First-principles data

At the PBE level, monoclinic La<sub>4</sub>O<sub>9</sub>Y<sub>2</sub> in C2/m (-0.8% biaxial strain in the (001) plane) shows a longest distance from La to its first shell of neighbours of 2.660 Å and a strain normal to the (001) plane of 1.154 %. According to SevenNet-l3i5 (machine-learned potential), chalcopyrite copper aluminum telluride (-2.4% uniaxial strain along [110]) has a volume of 27.7 Å³ per atom. According to PBE, cubic Hf<sub>3</sub>O<sub>8</sub>Sn in Pm-3m has a mean electron effective mass of 0.29 electron masses. According to rev-vdW-DF2, monoclinic GeO<sub>4</sub>Sn<sub>2</sub>Zn in Cm has a volume of 15.2 Å³ per atom. At the PBE level, BiFeO3 in R3m (on the lattice of BiRuO3) shows a largest spin moment on one atom of 3.450 μB. Experimentally, unstrained BiFeO3 (rhombohedrally distorted perovskite, R3c) has an ordered moment of 4.11 μB (single crystal, for Fe). At the LDA level, Al2TaNbO8 in Cm shows a theoretical smallest direct gap of 3.115 eV. According to LDA, orthorhombic F<sub>12</sub>HfK<sub>2</sub>W in Cmmm has a formation energy of -3.27 eV per atom. At the HSE06@PBE level, monoclinic Al<sub>2</sub>InN<sub>3</sub> in Cc (-2.25% biaxial strain in the (001) plane, other dimensions held) shows a theoretical band gap of 3.57 eV. According to PBEsol, AuAlO2 in R-3m (remark: doubtful) has a density of states within about 0.2 eV of the Fermi level of 0.044 states/eV per atom. At the vdW-DF-cx level, tetragonal Ge<sub>2</sub>PbSn in P-4m2 shows a formation energy of 0.16 eV per atom. At the PBEsol level, galena (lead(II) sulfide) shows a theoretical band gap of 0.21 eV. Measurements on it find a band gap of 0.41 eV (cubic, 298 K). According to PBEsol, rhombohedral Ga<sub>2</sub>InLuO<sub>6</sub> in R3 (+1.6% biaxial strain in the (0001) plane) (remark: doubtful) has a hole mass (harmonic mean over directions) of 2.165 m_e. At the PBEsol level, trigonal ordered Mg<sub>0.5</sub>Cd<sub>0.5</sub>S in P3m1 (-3% uniaxial strain along [11-20], other dimensions held) shows a lowest optical phonon at the zone centre (negative if imaginary) of 53.12 cm⁻¹, a mean electronic relative permittivity of 5.028 and a long-wavelength refractive index (mean over directions) of 2.242. According to PBE, orthorhombic bismuth tantalate in Cmmm has a theoretical band gap of 1.81 eV. In experiments on BiTaO4 (phase not stated), the band gap is 2.7 eV. According to HSEsol, orthorhombic GeHf<sub>2</sub>O<sub>6</sub> in C222 has a theoretical band gap of 5.91 eV. At the HSE06 level, HfTiO4 in P-4m2 (at 6 GPa) shows a theoretical smallest direct gap of 4.037 eV. At the PBE level, D022 titanium trialuminide in I4/mmm shows an elastic constant C33 of 215.2 GPa, an elastic constant C44 of 91.88 GPa, a Poisson's ratio (Hill average) of 0.178, a longitudinal speed of sound in a polycrystal of 8.138 km/s, a transverse speed of sound in a polycrystal of 5.095 km/s and an elastic Debye temperature of 664.1 K. Experimentally, it has a C33 of 217.5 GPa (tetragonal, single crystal), a C44 of 92 GPa (tetragonal, single crystal), a Poisson's ratio of 0.18 and a Debye temperature of 681 K (single crystal, 295 K, from elastic constants, ultrasonic velocities). According to PBE0, h-boron nitride has a theoretical band gap of 5.52 eV. When BN (P63/mmc) is measured, the band gap is 6.4 eV (hexagonal, approximate). At the LDA level, BaPbO3 in Imma (-0.5% uniaxial strain along [100]) shows a hole mass (harmonic mean over directions) of 1.541 m_e, an energy relative to the unstrained cell of 0.222 meV/atom and a uniaxial stress, positive in tension of -0.821 GPa. According to PBE, Fe in Fm-3m (spins ferromagnetic) (remark: doubtful) has a largest spin moment on one atom of 1.105 μB. Measurements on Fe (γ (fcc)) find an ordered moment of 0.7 μB (for Fe, precipitates in fcc copper, 1.5-4.6 K, neutron diffraction). At the Stillinger-Weber (force field) level, orthorhombic HgSe<sub>2</sub>Te<sub>2</sub>Zn<sub>3</sub> in Pmm2 shows a volume of 26.8 Å³ per atom. At the PBE level, monoclinic CoNiSi<sub>4</sub> in C2/m (+3% uniaxial strain along [001]) shows a theoretical band gap of 0.00 eV. At the PBE level, tetragonal HfN<sub>5</sub>Nb<sub>2</sub>Zr<sub>2</sub> in I4mm (remark: doubtful: it includes the strain energy of another functional's geometry) shows a formation energy of -1.47 eV per atom. According to SevenNet-0 (machine-learned potential), trigonal AlAsIn<sub>2</sub>Sb<sub>2</sub> in P3m1 has a formation energy of -0.17 eV per atom. According to PET-MAD-S 1.6 (machine-learned potential), cubic C<sub>3</sub>Si<sub>5</sub> in P-43m has a volume of 12.5 Å³ per atom. According to revPBE, orthorhombic Ir<sub>3</sub>O<sub>8</sub>W in Cmmm has a density of states within about 0.4 eV of the Fermi level of 0.442 states/eV per atom. According to SevenNet-0 (machine-learned potential), triclinic CdHg<sub>5</sub>Se<sub>6</sub> in P1 has a formation energy of -0.23 eV per atom. According to PBE+D3(BJ), rhombohedral ordered AlTe<sub>0.5</sub>Se<sub>0.5</sub> in R3m has a bulk modulus of 28 GPa. At the PET-OMAD-S (machine-learned potential) level, tetragonal LaOPZn in P4/nmm (-0.5% biaxial strain in the (100) plane) (remark: without LO-TO splitting) shows a highest zone-center phonon frequency of 405 cm⁻¹. At the MACE-MPA-0 (machine-learned potential) level, tetragonal HfO<sub>6</sub>Pb<sub>2</sub>Ti in P4/mmm (remark: without LO-TO splitting) shows a highest zone-center phonon frequency of 718 cm⁻¹. According to r2SCAN, ScIn2GaO6 in P-6m2 has a shear modulus (Hill average) of 71.66 GPa, a Young's modulus (Hill average) of 190.1 GPa, an elastic constant C11 of 280.4 GPa, an elastic constant C12 of 167.6 GPa and an elastic constant C13 of 118.8 GPa. According to PBEsol, hexagonal GePd<sub>6</sub>Si<sub>2</sub> in P-6 has a lattice constant a of 6.556 Å, a lattice constant c of 3.435 Å, a density of 9.965 g/cm³, a mean distance to the nearest neighbour of 2.477 Å, a shortest distance from Ge to its first shell of neighbours of 2.438 Å and a longest distance from Ge to its first shell of neighbours of 2.741 Å.